Calculated properties

Compound & Space group & System & Method & Remark & Result & experimental value \\
\hline
hexagonal Cr₂CN & P6̄m2 & 1 + 1 superlattice & PET-OMat-S (machine-learned potential) & - & B0 312 GPa & - \\
rhombohedral Cu₂ScAlO₄ & R3̄m & 1 + 1 superlattice & TASK & - & electron effective mass m* 0.69 mₑ & - \\
hexagonal TiPd₂Al & P6₃/mmc & - & optB88-vdW & - & electronic density of states near the Fermi level (within about 0.4 eV) 0.711 states/eV per atom & - \\
rhombohedral AlSbGa₂Se₄Te₂ & R3m & 1 + 1 superlattice & r²SCAN+D3(BJ) & - & atomic volume 26.5 Å^3/atom & - \\
KRbCu2C4 & P4/mmm & 2 + 2 superlattice & DFT-LDA & doubtful: it includes the strain energy of another functional's geometry & formation enthalpy 0.55 eV/atom & - \\
orthorhombic RbTlF₂ & Pmmn & 2 + 2 superlattice & rev-vdW-DF2 & - & atomic volume 23.3 Å^3/atom & - \\
tetragonal SrCu₂O₂ & I4₁/amd & - & rSCAN & doubtful: it includes the strain energy of another functional's geometry & formation enthalpy -1.54 eV/atom & - \\
Ag2ZnGeTe4 & I-4 & - & PET-OMat-S (machine-learned potential) & - & arithmetic mean of the Voigt and Reuss shear moduli 15.13 GPa; polycrystalline Young's modulus (Hill) 40.31 GPa; stiffness matrix element C11 53.99 GPa; stiffness matrix element C12 34.82 GPa; stiffness matrix element C13 33.36 GPa; stiffness matrix element C33 49.20 GPa & - \\
cobalt(II) selenide & - & ultrathin sheet & r²SCAN & doubtful: it includes the strain energy of another functional's geometry & formation enthalpy -0.10 eV/atom & - \\
In2SeS & P2/m & 1 + 1 superlattice & vdW-DF3-opt1 & doubtful: it relaxed to a cell whose proportions differ from the given one's by over 8% & formation enthalpy -0.56 eV/atom & - \\
chalcopyrite-type CuPN₂ & - & - & PET-OMat-S+D3(BJ) (machine-learned potential) & - & atomic volume 9.5 Å^3/atom & - \\
orthorhombic NiPtGe₄ & P2₁2₁2 & 2 + 2 superlattice & r²SCAN+rVV10 & - & electronic density of states near the Fermi level (within about 0.4 eV) 0.355 states/eV per atom & - \\
CoNi2InSb & P-6m2 & - & RPA@r²SCAN & doubtful: it includes the strain energy of another functional's geometry & formation enthalpy -0.02 eV/atom & - \\
monoclinic Nb₄Te₄SeS & Cm & 1 + 1 superlattice & r²SCAN & - & formation enthalpy -0.73 eV/atom & - \\
Mn2Ir5Rh5 & Pmma & 2 + 2 superlattice & GGA-PBEsol & - & mean Ir–neighbor distance (12 nearest neighbors) 2.672 Å & - \\
monoclinic Hf₂V₄AsP & C2/m & 2 + 2 superlattice & PBEsol+DMFT & - & largest long-lived d-shell local moment in the paramagnetic state 0.211 Bohr magnetons; maximum instantaneous local moment of a d shell 1.895 Bohr magnetons; quasiparticle mass enhancement factor m*/mb 1.254 & - \\
MoSi2-type Au₂Al & - & - & optPBE-vdW & - & B0 122 GPa & - \\
Ga2TeSe & - & sheet, two layers, turned 180°, Se over Ga & PBEsol+D3(BJ) & - & bilayer binding energy 0.480 J/m2 & - \\
fluorite-type platinum dialuminide & Fm3̄m & - & SevenNet-l3i5 (machine-learned potential) & - & atomic volume 17.5 Å^3/atom & volume = 17.20 Å³/atom (diffraction) \\
tetragonal Rb₂CaMgSb₂ & P4̄m2 & - & PET-OMat-S (machine-learned potential) & - & arithmetic mean of the Voigt and Reuss shear moduli 11.38 GPa; polycrystalline Young's modulus (Hill) 28.49 GPa; stiffness matrix element C11 39.35 GPa; stiffness matrix element C12 8.99 GPa; stiffness matrix element C13 12.06 GPa; stiffness matrix element C33 28.57 GPa & - \\
tetragonal PtSiGe & P4/mmm & 2 + 2 superlattice & GGA-PBEsol & - & formation enthalpy -0.42 eV/atom & - \\
hexagonal Zr₆GeBi₂ & P6̄ & - & r²SCAN & - & atomic volume 22.9 Å^3/atom & - \\
Ti3V3MoFe & R3 & 1 + 1 superlattice & HSE & - & formation enthalpy 0.20 eV/atom & - \\
tetragonal Sc₂Ni₈ZnAu & P4̄m2 & 1 + 1 superlattice & WC & doubtful: it includes the strain energy of another functional's geometry & formation enthalpy -0.42 eV/atom & - \\
tetragonal Fe₂CoPt & I4/mmm & - & GGA-PBEsol & - & electronic density of states near the Fermi level (within about 0.4 eV) 1.187 states/eV per atom; spin polarization ratio near the Fermi energy -23.34 %; largest atomic spin magnetic moment 2.631 Bohr magnetons & - \\
NbFe2Pt & P4/mmm & - & r²SCAN & - & electronic density of states near the Fermi level (within about 0.4 eV) 0.551 states/eV per atom; spin polarization ratio near the Fermi energy -70.12 %; largest atomic spin magnetic moment 2.091 Bohr magnetons & - \\
monoclinic ZrSnS₂Te₂ & Cc & - & GGA-PBEsol & - & atomic volume 27.8 Å^3/atom & - \\
Hf2CTe & R3m & - & MACE-MPA-0 (machine-learned potential) & - & formation enthalpy -0.87 eV/atom & - \\
orthorhombic Sr₂Y₂Ag₂SeSTe₄ & Amm2 & - & r²SCAN & - & electron effective mass m* 0.52 mₑ & - \\
tetragonal NbTiMoCo & P4mm & - & WC & - & computed bandgap 0.00 eV & - \\
tetragonal SrCuGaN & P4/nmm & - & HSE12s & - & atomic volume 17.5 Å^3/atom & - \\
rhombohedral Ta₃Nb₃Te₂ & R3̄ & 2 + 2 superlattice & PET-MAD-S 1.6 (machine-learned potential) & - & arithmetic mean of the Voigt and Reuss shear moduli 90.50 GPa; polycrystalline Young's modulus (Hill) 230.0 GPa; VRH Poisson's ratio 0.271; polycrystalline longitudinal sound velocity 4.844 km/s; transverse elastic wave velocity in the polycrystal 2.716 km/s; Debye temperature ΘD from the average sound velocity 342.0 K & - \\